Computed values

compound & space group & system & measured & method & remark & result \\
\hline
AuNi2 & P-3m1, no. 164 & - & - & SevenNet-l3i5 (machine-learned potential) & - & polycrystalline shear modulus in the Voigt-Reuss-Hill approximation 45.79 GPa; VRH-averaged elastic modulus E 124.7 GPa; C11 246.7 GPa; C12 150.9 GPa; C13 90.41 GPa; C33 211.0 GPa \\
ordered MoAs0.5P0.5 & Pmm2, no. 25 & 1:1 superlattice & - & PBEsol+DMFT & - & maximum dynamically screened moment of a d shell in the paramagnetic state 0.114 μB; largest equal-time local magnetic moment of any d shell 1.735 μB; QP mass enhancement 1.102 \\
Mn2NbHf & P4/mmm, no. 123 & - & - & PET-OMat-S (machine-learned potential) & - & average volume per atom 15.1 Å3/atom \\
GdKS2 & R-3m, no. 166 & - & volume = 26.20 Å³/atom (303 K, diffraction) & SevenNet-0 (machine-learned potential) & - & average volume per atom 26.9 Å3/atom \\
delta′-Ti2N & I41/amd, no. 141 & - & - & BEEF-vdW & - & density of electronic states g(E) within roughly 0.4 eV on either side of the Fermi level 0.531 states/eV per atom \\
BiCsTe2 & R3m, no. 160 & - & - & HSE & doubtful & hole effective mass m_h* harmonically averaged over directions 1.695 m_e \\
Al3SbTe2 & I4/mmm, no. 139 & - & - & PET-OMAD-S (machine-learned potential) & - & polycrystalline shear modulus in the Voigt-Reuss-Hill approximation 32.64 GPa; VRH-averaged elastic modulus E 83.58 GPa; C11 100.3 GPa; C12 52.70 GPa; C13 35.50 GPa; C33 123.2 GPa \\
SrNa2SeS & P3m1, no. 156 & 1:1 superlattice & - & HSE & - & E_f -1.59 eV per atom \\
Al3Cu2 & P-3m1, no. 164 & - & - & r²SCAN & - & E_f -0.20 eV per atom \\
WC-type MoN & P-6m2, no. 187 & - & MoN (phase not stated): band gap = 0 eV (a metal, no gap) & AM05 & - & theoretical energy band gap 0.00 eV \\
MnCaO2 & Pmmm, no. 47 & 3:3 superlattice & - & r²SCAN & - & maximum local spin moment 4.538 μB \\
Ta4Nb2Mo3W3 & R-3m & 2 + 2 superlattice & - & r²SCAN & - & density of electronic states g(E) within roughly 0.4 eV on either side of the Fermi level 0.647 states/eV per atom \\
HgCdS2 & Cm & - & - & PET-MAD-S 1.6 (machine-learned potential) & - & E_f -0.53 eV per atom \\
Pt2NbTiSi2 & P21/c, no. 14 & 2:2 superlattice & - & GGA-PBEsol & - & average volume per atom 14.8 Å3/atom \\
CrWNi6 & P4/mmm & 1 + 1 superlattice & - & PET-OMat-S (machine-learned potential) & - & bulk elastic modulus 209 GPa \\
Al4PdNiMn2 & Pmmm, no. 47 & 1:1 superlattice & - & GGA-PBEsol & - & average distance between Ni and its 12 nearest neighbours 2.626 Å \\
C15 ScAl2 & Fd-3m & - & - & SevenNet-0 (machine-learned potential) & - & bulk elastic modulus 90 GPa \\
BiLi2Sr2SbTe6 & Pm, no. 6 & 1:1 superlattice & - & GGA-PBEsol & - & average volume per atom 31.3 Å3/atom \\
Al2PtPdLaAg & P2/c, no. 13 & 2:2 superlattice & - & optB88-vdW & doubtful: it includes the strain energy of another functional's geometry & E_f -0.82 eV per atom \\
TaLiO2 & P63/mmc, no. 194 & - & - & PBE0-1/3 & - & theoretical energy band gap 3.92 eV \\
AgTlSe & P4/nmm, no. 129 & - & AgTlSe (Pnma): volume = 25.11 Å³/atom (diffraction) & r²SCAN & - & average volume per atom 25.9 Å3/atom \\
NiPtCo4 & P6/mmm, no. 191 & - & - & PET-OMat-S (machine-learned potential) & - & average volume per atom 11.9 Å3/atom \\
LuOBr & - & sheet, two layers, parallel, Br over Lu & - & DFT-LDA & - & valence band maximum below the vacuum level 7.29 eV \\
paramontroseite VO2 & - & - & V2O4 (P21/c): formation enthalpy = -342 kcal/mol (298 K) & GGA-PBEsol & - & E_f -2.38 eV per atom \\
In2SeSH2 & P1, no. 1 & 1:1 superlattice & - & r2SCAN+D3(BJ) & - & average volume per atom 23.3 Å3/atom \\
GaAu3Te2Se2 & Cm, no. 8 & 2:2 superlattice & - & PET-OMat-S (machine-learned potential) & - & E_f -0.15 eV per atom \\
CuAgRbCsTe2 & P-6m2, no. 187 & 2:2 superlattice & - & GGA-PBEsol & - & electron band mass 0.07 m_e \\
ordered Si0.5Sn0.25Ge0.25 & P-4m2, no. 115 & 1:1 superlattice & - & MACE-MPA-0 (machine-learned potential) & - & Debye temperature Θ_D from the average sound velocity 306.6 K \\
fluorite-type SnO2 & Fm-3m & - & SnO2 (rutile, P42/mnm): bulk modulus = 203 GPa & r²SCAN & - & bulk elastic modulus 228 GPa \\
GaAlCu3NiHf2 & P3m1, no. 156 & 1:1 superlattice & - & GGA-PBEsol & - & average volume per atom 14.6 Å3/atom \\
PbSnCo & P4/nbm, no. 125 & 2:2 superlattice & - & r²SCAN & - & density of electronic states g(E) within roughly 0.4 eV on either side of the Fermi level 0.695 states/eV per atom \\
ordered InTe0.5Se0.5 & R3m, no. 160 & - & - & PET-OMat-S (machine-learned potential) & - & bulk elastic modulus 35 GPa \\